Formula  Space group  Theory  Remark  Result  observed
Mg3Te2I2  P-3m1  DFT-HSE06  -  calculated least direct gap 3.23 eV  -
AgNa₂Sb  Cmcm  DFT-HSE06  -  calculated least direct gap 1.15 eV  -
Li2CdSnSe4  I-42m  DFT-HSE06  -  calculated least direct gap 2.21 eV; calculated band gap with spin-orbit coupling 2.07 eV  Li2CdSnSe4 (Pna21): band gap 2.2 eV (powder, diffuse reflectance)
wurtzite MgSe  P63mc  DFT-HSE06  -  calculated least direct gap 3.66 eV  MgSe (zincblende, F-43m): band gap 4.0 eV
AlCuS₆Zn₄  C222  DFT-HSE06  -  calculated least direct gap 2.93 eV; density 3.86 g/cm³; energy above competing phases 3 meV/atom  -
CdHg₃S₄  I-42m  r2SCANh  -  calculated least direct gap 0.74 eV; density 6.81 g/cm³; energy above competing phases 23 meV/atom  -
BaS₄Se₃  P-1  DFT-HSE06  -  calculated least direct gap 2.20 eV  -
Cs₂Cu₂GeO₆Ti  P2₁/m  DFT-r2SCAN  -  calculated least direct gap 1.46 eV; calculated band gap with spin-orbit coupling 1.26 eV  -
apatite-type CuO₁₃Sr₅V₃  P6₃/m  DFT-HSE06  -  calculated least direct gap 3.77 eV; calculated band gap with spin-orbit coupling 3.70 eV  -
AgNaO₄Sc₂  P6₃/mmc  DFT-HSE06  -  calculated least direct gap 4.47 eV  -
Ga2TeSe  R3m  HSE06+D3  -  calculated least direct gap 1.11 eV; calculated band gap with spin-orbit coupling 1.03 eV; density 5.51 g/cm³; energy above competing phases 31 meV/atom  GaTe0.5Se0.5 (alloy, monoclinic, C2/m): band gap 1.8 eV (nanostructure, photoluminescence)
cadmium diphosphide  Pna2₁  r2SCANh  -  calculated least direct gap 2.42 eV; calculated band gap with spin-orbit coupling 2.11 eV; density 4.14 g/cm³; energy above competing phases -47 meV/atom  density 4.19 g/cm³ (α, single crystal, directly measured density); CdP2 (P43212): band gap 2.02 eV (single crystal, 293 K), band gap 2.06 eV (single crystal, 300 K)
As₄BeSn₂Zn  I-4  DFT-r2SCAN  -  calculated least direct gap 0.80 eV  -
HfO₄Sn  P2/c  DFT-HSE06  -  calculated least direct gap 5.25 eV; calculated band gap with spin-orbit coupling 5.21 eV  -
disodium chromate  R-3  r2SCAN+U  -  calculated least direct gap 3.25 eV  -
Ruddlesden-Popper Ba2PbO4  I4/mmm  DFT-HSE06  -  calculated least direct gap 3.11 eV  -
C₃S₆Tm₈  P-31m  DFT-r2SCAN  4f levels left out  calculated least direct gap 0.66 eV  -
BeN₂W  P6₃mc  DFT-HSE06  -  calculated least direct gap 2.05 eV; calculated band gap with spin-orbit coupling 1.80 eV; density 10.47 g/cm³; energy above competing phases -102 meV/atom  -
B₂BiO₆Sc  R-3  r2SCANh  -  calculated least direct gap 5.17 eV; calculated band gap with spin-orbit coupling 4.16 eV; density 5.44 g/cm³  -
3R-indium monoselenide  -  DFT-HSE06  -  calculated least direct gap 1.15 eV  smallest direct gap 1.35 eV (rhombohedral)
Br₃I₃LaY  R3  DFT-HSE06  -  calculated least direct gap 4.56 eV; density 3.64 g/cm³; energy above competing phases 18 meV/atom  -
benitoite-type BaO₉Si₄  -  DFT-HSE06  -  calculated least direct gap 6.40 eV; calculated band gap with spin-orbit coupling 6.19 eV  -
CsCuHfTe₃  Cmcm  DFT-HSE06  -  calculated least direct gap 0.32 eV; calculated band gap with spin-orbit coupling 0.12 eV  -
Ca₂STe  P6₃/mmc  DFT-HSE06  -  calculated least direct gap 3.09 eV; calculated band gap with spin-orbit coupling 1.85 eV  -
N₄O₄Si₅  Pmc2₁  DFT-HSE06  -  calculated least direct gap 6.56 eV  -
barium diselenide  P6₃/mmc  HSE06+D3  -  calculated least direct gap 2.55 eV; calculated band gap with spin-orbit coupling 2.31 eV; density 4.34 g/cm³; energy above competing phases 246 meV/atom  BaSe2 (ThC2 type, C2/c): density 4.94 g/cm³ (X-ray diffraction)
Cl₆Na₃Sc  P2₁/c  DFT-HSE06  -  calculated least direct gap 5.65 eV  -
AlCoMnTa  F-43m  DFT-HSE06  -  calculated least direct gap 1.57 eV; calculated band gap with spin-orbit coupling 1.33 eV  -
AlMgSbTe  Pmn2₁  DFT-HSE06  -  calculated least direct gap 2.33 eV; calculated band gap with spin-orbit coupling 2.16 eV  -
Ca3CdO4  Pm-3m  DFT-HSE06  -  calculated least direct gap 3.46 eV; calculated band gap with spin-orbit coupling 2.61 eV; density 4.54 g/cm³; energy above competing phases 1 meV/atom  -
Sr3LaZnRuO8  Amm2  DFT-HSE06  -  calculated least direct gap 2.64 eV  -
Bi₂CaO₆  P-31m  DFT-HSE06  -  calculated least direct gap 3.09 eV; calculated band gap with spin-orbit coupling 2.86 eV; density 6.96 g/cm³  -